Calculated properties

At the r2SCAN+rVV10 level, orthorhombic GeTeSe (Pmm2) shows a volume of 29 A^3/atom. At the r2SCAN+U level, triclinic Li2V3O7 (P1) shows a volume of 10 A^3/atom. According to r2SCAN, hexagonal CrBe3 (P63/mmc) (ISPIN = 1) has a volume of 9 A^3/atom. At the r2SCAN level, hexagonal GdCuSn (P63mc) shows a volume of 22 A^3/atom. According to r2SCAN, LaC6 (P6/mmm) has a volume of 11 A^3/atom. According to r2SCAN+U, triclinic Fe3VO6 (P1) has a volume of 11 A^3/atom. According to r2SCAN+U, cubic Co4OBr6 (F-43m) has a volume of 27 A^3/atom. According to r2SCAN, orthorhombic NpMnB4 (Pbam) has a volume of 10 A^3/atom. At the r2SCAN level, monoclinic Li4ZnF6 (C2/m) shows a volume of 9 A^3/atom. At the r2SCAN level, monoclinic NaCuFe2Se4 (Cm) shows a volume of 25 A^3/atom. According to r2SCANh, monoclinic Cr2VMoO8 (Cm) has a volume of 10 A^3/atom. According to r2SCAN+rVV10, tetragonal Cs2PbO2F2 (I4/mmm) has a volume of 20 A^3/atom. At the r2SCANh level, orthorhombic Sr5Sn2As6 (Pbam) shows a volume of 29 A^3/atom. Measurements on it find a volume of 28.80 Å³/atom (150 K, diffraction). At the r2SCAN+D4 level, triclinic C2H4N3S2Cl (P-1) shows a volume of 13 A^3/atom. At the r2SCAN level, trigonal LiMn2Sb2 (P-3m1) shows a volume of 24 A^3/atom. At the HSEsol level, monoclinic CsLuSiS4 (C2/m) shows a volume of 28 A^3/atom. According to r2SCAN+U+rVV10, orthorhombic Cs2NbVBr6 (Pmma) has a volume of 31 A^3/atom. At the r2SCAN+U level, BaNiF4 (Cmc21) shows a volume of 15 A^3/atom. Measurements on it find a volume of 14.59 Å³/atom (296 K, diffraction). According to rev-vdW-DF2, monoclinic RbSnF3 (P21/m) has a volume of 22 A^3/atom. Experiment gives RbSnF3 (P21/c) a volume of 20.64 Å³/atom (296 K, diffraction). At the r2SCAN+rVV10 level, tetragonal SrCaCl2F2 (P4mm) shows a volume of 18 A^3/atom. At the r2SCAN+U level, monoclinic Na3Ni3MnO8 (C2/m) shows a volume of 10 A^3/atom. At the PBE level, Zn2PdO3 (P2/m) shows a volume of 13 A^3/atom. According to r2SCAN+U, Mg4Mn5(AsO4)6 (Pc) has a volume of 13 A^3/atom. At the r2SCAN+rVV10 level, trigonal AgUCl4 (P3) shows a volume of 23 A^3/atom. At the r2SCAN level, hexagonal Ti3Nb2Ge3 (P63/mcm) shows a volume of 17 A^3/atom. According to PBE, orthorhombic barium metatantalate (BaTa2O6) (Imma) has a volume of 17 A^3/atom. At the r2SCAN level, triclinic Mn7O12 (P-1) shows a volume of 11 A^3/atom. At the HSEsol level, Rb2Pd3S4 (Fmmm) shows a volume of 24 A^3/atom. At the HSE06 level, triclinic NaMoSi2O6 (P-1) shows a volume of 11 A^3/atom. At the r2SCAN level, Rb3TmS3 (C2/m) shows a volume of 36 A^3/atom. At the r2SCAN level, orthorhombic MgTa2S4 (Pnnm) shows a volume of 18 A^3/atom. At the r2SCAN+rVV10 level, HfBrCl (P21/m) shows a volume of 23 A^3/atom.